DFT results

Crystal; experiment; Functional; Density of states within about 0.4 eV of the Fermi level [states/eV per atom]; Largest spin moment on one atom [μB]
L12 Fe₃Ge; ordered moment 2.2 μB (for Fe, magnetization and Mossbauer spectroscopy); BLYP; 0.925; 2.184